DFT results

* tetragonal ordered SrScIn$_{0.75}$Ga$_{0.25}$ (space group I4mm, No. 107): DFT (PBEsol) (remark: without LO-TO splitting) ω$_{max}$(Γ) 223 1/cm
* orthorhombic ordered AlP$_{0.4}$As$_{0.4}$Sb$_{0.2}$ (space group Imm2, No. 44): DFT (r2SCAN) (remark: without LO-TO splitting) ω$_{max}$(Γ) 435 1/cm
* rhombohedral ordered Cd$_{0.4}$Hg$_{0.4}$Zn$_{0.2}$S (space group R3m, No. 160), ε$_{biax}$ = +0.75% in the (0001) plane: DFT (PBEsol) (remark: without LO-TO splitting) ω$_{max}$(Γ) 317 1/cm
* hcp Au (space group P63/mmc), -0.5% uniaxial strain along [11-20]: SevenNet-0 (machine-learned potential) (remark: without LO-TO splitting) ω$_{max}$(Γ) 109 1/cm
* monoclinic V$_{2}$MgO$_{6}$ (space group C2/m, No. 12): DFT (PBEsol) (remark: doubtful; without LO-TO splitting) ω$_{max}$(Γ) 1010 1/cm [experiment: highest zone-centre phonon = 922 cm⁻¹ (monoclinic brannerite-type, powder, 300 K, Raman)]
* cubic Rh$_{7}$Ir (space group Fm$\bar{3}$m, No. 225): DFT (PBEsol) (remark: without LO-TO splitting) ω$_{max}$(Γ) 246 1/cm
* tetragonal Ru$_{3}$Cr$_{5}$ (space group P4/mmm, No. 123): hybrid DFT (HSE06) (remark: without LO-TO splitting) ω$_{max}$(Γ) 384 1/cm
* orthorhombic CuGeO$_{3}$, biaxially strained by +1% in the (001) plane, cell otherwise fixed: r²SCAN+D3(BJ) (remark: not the ground state; without LO-TO splitting) ω$_{max}$(Γ) 864 1/cm [experiment: unstrained CuGeO3 (orthorhombic, Pmma): highest zone-centre phonon = 880 cm⁻¹ (powder, 300 K, FT-Raman spectroscopy)]
* monoclinic ZnBe$_{2}$PbSe$_{4}$ (space group Pm, No. 6): DFT (r2SCAN) (remark: without LO-TO splitting) ω$_{max}$(Γ) 479 1/cm
* tetragonal RuNb$_{5}$ (space group P4/mmm, No. 123), under uniaxial strain of +1.6% in the [100] direction: PET-OMat-S (machine-learned potential) (remark: without LO-TO splitting) ω$_{max}$(Γ) 235 1/cm
* orthorhombic ZrHf$_{2}$N (space group Immm, No. 71): SevenNet-l3i5 (machine-learned potential) (remark: without LO-TO splitting) ω$_{max}$(Γ) 468 1/cm
* YHfN (space group P-6m2): DFT (r2SCAN) (remark: without LO-TO splitting) ω$_{max}$(Γ) 551 1/cm